Formula	Space group	System	Functional	Remark	Result	experimental value
Na2Pt2B	P4/mbm	wavelength: 633, thickness: 10	PBEsol, for the best-conducting or the mean polarisation	-	energy of the lowest plasmon for the best-conducting or the mean polarisation 1.03 eV	-
CInSm3	Pm-3m	-	PBEsol, quasi-harmonic to first order	-	mean linear thermal expansion at 300 K by PBEsol 8.4 10⁻⁶/K; mean linear thermal expansion from 300 to 1000 K by PBEsol 8.9 10⁻⁶/K; mean Grüneisen parameter at 300 K by PBEsol 1.16	-
HHgO4S	P2_1/c	-	HSE06+D3	-	magnetic moment 0.0 μB/atom	-
AlF6KRb2	Fm-3m	-	DFT (r2SCAN)	-	formation energy -3.4 eV/atom	-
Al2NiPt	Fm-3m	-	DFT (r2SCAN)	-	formation energy -0.9 eV/atom	-
H4K2Mg	I4/mmm	-	r2SCAN+rVV10	-	magnetic moment 0.0 μB/atom	-
SbTe4TlZn2	P-3m1	-	DFT (r2SCAN)	-	electronic permittivity 13.60	-
Li2O3Ti	Imm2	-	G0W0@r2SCAN, before the exciton	-	theoretical band gap by G0W0, before the exciton 4.79 eV	-
Ba3Pb5S8	R3m	-	DD-r2SCANH with spin-orbit coupling	-	theoretical band gap 1.6 eV	-
AuInS2	R-3m	-	DFT (r2SCAN)	-	shear modulus 16.2 GPa; Young's modulus 45.1 GPa	-
cubic Laves phase Al2Sr	-	-	phonons alone in r2SCAN, at 300 K	-	mean free path of electrons at 300 K in r2SCAN 7.9 nm	-
P2SiSr	I-42d	-	DFT (r2SCAN)	-	formation energy -0.8 eV/atom	-
AgReO4	I41/a	-	DFT (r2SCAN)	without LO-TO splitting	highest zone-center phonon 958 cm-1	highest zone-centre phonon = 943 cm⁻¹ (powder, Raman)
O7STi2	F222	-	r2SCAN+rVV10	-	formation energy -2.5 eV/atom	-
Br2Lu2Si	P-3m1	-	hybrid DFT (HSE06)	-	theoretical least direct gap 0.88 eV	-
K2NiH6	Fm-3m	-	r2SCAN+rVV10	-	magnetic moment 0.0 μB/atom	-
F4N2SrTh2	P4/nmm	-	DFT (r2SCAN)	-	density 7.53 g/cm³; energy above competing phases 3 meV/atom; cohesive energy 6.47 eV/atom	-
Hf3O7Rb2	P2/m	-	r2SCAN+rVV10	-	magnetic moment 0.0 μB/atom	-
AuSi3Sr	I4mm	-	DFT (r2SCAN)	-	density 6.31 g/cm³; energy above competing phases 78 meV/atom; states at Fermi level 0.23 per eV per atom	-
BrClPb	Pnma	-	rev-vdW-DF2	-	density 6.50 g/cm³; energy above competing phases -15 meV/atom	-
AlCaN3Sn	R3m	-	DFT (r2SCAN)	-	density-of-states mass of the electrons 1.16 mₑ; electron mass in the lightest direction 0.40 mₑ; electron mass in the heaviest direction 0.90 mₑ; electrons' distance to the next band at their edge 2.52 eV; density-of-states mass of the holes 8.83 mₑ; hole mass in the lightest direction 1.37 mₑ	-
Ir2Mo3Ti3	R32	-	DFT-LDA	-	magnetic moment 0.0 μB/atom	-
Li2BeO2	Pbcn	temperature: 300	Boltzmann equation in r2SCAN	-	mean lattice thermal conductivity in r2SCAN at 300 K 7.51 W/(m K); lattice thermal conductivity in its worst direction at 300 K by the Boltzmann equation in r2SCAN 6.38 W/(m K); ratio of the best direction's lattice thermal conductivity to the worst's at 300 K by the Boltzmann equation in r2SCAN 1.44; share of the lattice thermal conductivity that is tunnelling between modes at 300 K by the Boltzmann equation in r2SCAN 13 %	-
KCN2H	Cm	-	DFT (r2SCAN)	without LO-TO splitting	highest zone-center phonon 3335 cm-1	-
Ag5Cu3S4	R-3m	-	DFT (r2SCAN)	-	electronic permittivity 9.23; lowest optical vibration at Γ -25 cm⁻¹; highest vibration at Γ, with the longitudinal shift 397 cm⁻¹	-
Tl2WO3(TeO3)	R3m	-	DD-r2SCANH with spin-orbit coupling	-	excess of the least direct gap over the band gap by DD-r2SCANH 0.50 eV	-
PRhS	P2_13	-	r2SCAN, of the electrons alone	-	refractive index 3.957; birefringence 0.000	-
CaIn2Sn2	Cmmm	-	DFT (r2SCAN)	-	energy above competing phases 67 meV/atom; states at Fermi level 0.39 per eV per atom	-
GeLi2N2	I-42d	-	DFT (r2SCAN)	-	magnetic moment 0.0 μB/atom	-
Ca3Mg3O12Te2	R3	-	DFT (r2SCAN)	-	electronic permittivity 3.38; lowest optical vibration at Γ 105 cm⁻¹; highest vibration at Γ, with the longitudinal shift 782 cm⁻¹; mean frequency of the polar vibrations 224 cm⁻¹	-
As2LiSn2	R-3m	-	r2SCAN+rVV10	-	magnetic moment 0.0 μB/atom	-
AsGe2TeTi2	P4mm	-	DFT (r2SCAN)	-	density 6.85 g/cm³; energy above competing phases 87 meV/atom; cohesive energy 4.30 eV/atom; states at Fermi level 0.34 per eV per atom	-